{"formula": "SrMgAuGe2", "sg": "I-4m2", "xc": "DFT-r2SCAN", "volume [Å^3/atom]": 21.7}
{"formula": "C13H10N2O3", "sg": "P-1", "xc": "r2SCAN+rVV10", "volume [Å^3/atom]": 9.4}
{"formula": "Y4SiAsTe2", "sg": "P2/m", "xc": "r2SCAN+rVV10", "volume [Å^3/atom]": 26.9}
{"formula": "Li3UN3", "sg": "Pm-3m", "xc": "DFT-r2SCAN", "volume [Å^3/atom]": 11.8}
{"formula": "Ta2CoP", "sg": "Amm2", "xc": "DFT-r2SCAN", "volume [Å^3/atom]": 14.2}
{"formula": "NaSrPuCl6", "sg": "P-31c", "xc": "r2SCAN+rVV10", "volume [Å^3/atom]": 29.2}
{"formula": "Pr3BiO7", "sg": "Cmcm", "xc": "DFT-r2SCAN", "volume [Å^3/atom]": 15.6}
{"formula": "Zr2Cu2Zn15", "sg": "R-3m", "xc": "DFT-r2SCAN", "volume [Å^3/atom]": 14.4}
{"formula": "NpIClF", "sg": "R3m", "xc": "r2SCAN+rVV10", "volume [Å^3/atom]": 26.6}
{"formula": "SrYMnS4", "sg": "P-1", "xc": "DFT-r2SCAN", "volume [Å^3/atom]": 23.4}
{"formula": "CoPd3", "sg": "I4/mmm", "xc": "DFT-r2SCAN", "volume [Å^3/atom]": 14.3}
{"formula": "MgNi2Ga", "sg": "Fm-3m", "xc": "DFT-r2SCAN", "volume [Å^3/atom]": 12.5}
{"formula": "ScIr3B4", "sg": "P63/m", "xc": "DFT-r2SCAN", "volume [Å^3/atom]": 10.8, "expt.": "volume 10.69 Å³/atom (diffraction)"}
{"formula": "MgFeSb", "sg": "P4/nmm", "xc": "DFT-r2SCAN", "volume [Å^3/atom]": 19.4}
{"formula": "Cs2Pu2Cl7", "sg": "Cmmm", "xc": "r2SCAN+U", "volume [Å^3/atom]": 34.3}
{"formula": "HfNi4Al8", "sg": "I4/mmm", "xc": "DFT-r2SCAN", "volume [Å^3/atom]": 13.7}
{"formula": "CaScRuO6", "sg": "P-31c", "xc": "DFT-r2SCAN", "volume [Å^3/atom]": 12.9}
{"formula": "AlTaW2O8", "sg": "P2/c", "xc": "r2SCAN+U", "volume [Å^3/atom]": 10.9}
{"formula": "Y4BiSbSe2", "sg": "P2/m", "xc": "r2SCAN+rVV10", "volume [Å^3/atom]": 26.9}
{"formula": "Cs3Na2Cl5", "sg": "Immm", "xc": "r2SCAN+rVV10", "volume [Å^3/atom]": 30.8}
{"formula": "MoZn2Al", "sg": "P4/mmm", "xc": "DFT-r2SCAN", "volume [Å^3/atom]": 14.2}
{"formula": "BaAu2SiTe4", "sg": "I-42m", "xc": "r2SCAN+rVV10", "volume [Å^3/atom]": 30.9}
{"formula": "CuAg3Au2", "sg": "P-1", "xc": "DFT-r2SCAN", "volume [Å^3/atom]": 16.5}
{"formula": "UHI2", "sg": "R3m", "xc": "r2SCAN+rVV10", "volume [Å^3/atom]": 28.3}